Simulation summary

SrCd2PtPb [I4mm] / DFT-PBEsol (remark: without LO-TO splitting) / highest zone-center phonon 136 cm-1
Ca2Zn2SeS3 [C2] / DFT-HSE06 / computed smallest direct gap 3.280 eV / hole mass (harmonic mean over directions) 0.685 m_e
Sr2Ir2AlSi [P4mm, #99] / MACE-MPA-0 (machine-learned potential) / shear modulus (Hill average) 32.70 GPa / Young's modulus (Hill average) 78.74 GPa / elastic constant C11 126.1 GPa / elastic constant C12 32.64 GPa / elastic constant C13 23.26 GPa / elastic constant C33 43.54 GPa
L12-ordered Au3Cu, -4.5% uniaxial strain along [111] / DFT-HSE06 / lowest optical phonon at the zone centre (negative if imaginary) 76.48 cm⁻¹
Zn2SnSiN4 [I-4, #82] / r2SCAN+D3(BJ) / lowest optical phonon at the zone centre (negative if imaginary) 162.6 cm⁻¹ / mean electronic relative permittivity 5.658 / long-wavelength refractive index (mean over directions) 2.379
YCoGa2 [Cmcm, #63] / MACE-MPA-0 (machine-learned potential) / volume 17.2 Å³/atom
La4ZrPb3O4 [I4mm, #107] / DFT (LDA) / density of states within about 0.4 eV of the Fermi level 0.444 states/eV per atom
K2LuInO4 [P2/m, #10] / SevenNet-0 (machine-learned potential) / shear modulus (Hill average) 44.54 GPa / Young's modulus (Hill average) 114.0 GPa / Poisson's ratio (Hill average) 0.279 / longitudinal speed of sound in a polycrystal 4.987 km/s / transverse speed of sound in a polycrystal 2.760 km/s / elastic Debye temperature 368.5 K
FeAlGe [P4/nmm, #129] / DFT (LDA) / density of states within about 0.4 eV of the Fermi level 0.629 states/eV per atom
Ca3Hg2Ga [P4/mmm, #123] / DFT-HSE06 / lowest optical phonon at the zone centre (negative if imaginary) 45.85 cm⁻¹
HgTe [F-43m, #216] / DFT (LDA) (remark: without LO-TO splitting) / highest zone-center phonon 117 cm-1 [experimental value: HgTe (zinc blende, F-43m): highest zone-centre phonon 116 cm⁻¹ (film, 1.5 K, resonant Raman scattering)]
CuInSe2 [I-42m, #121] / DFT-r2SCAN / volume 26.6 Å³/atom [experimental value: CuInSe2 (I-42d): volume 24.29 Å³/atom (diffraction)]
RhNiP [F-43m, #216] / PET-OMat-S (machine-learned potential) / longitudinal speed of sound in a polycrystal 5.968 km/s / transverse speed of sound in a polycrystal 2.762 km/s / elastic Debye temperature 393.0 K
Ba2CaAu [P4/mmm, #123] / DFT (LDA) / volume 36.0 Å³/atom
Sc2PSb [P4/mmm, #123] / DFT-HSE06 (remark: without LO-TO splitting) / highest zone-center phonon 288 cm-1
SnSi5 [I-4m2] / PBEsol on HSE06 bands+SOC / hole mobility at 300 K (in the basal plane) 4314 cm²/(V s) / hole mobility at 300 K (across the stress, on average) 4314 cm²/(V s)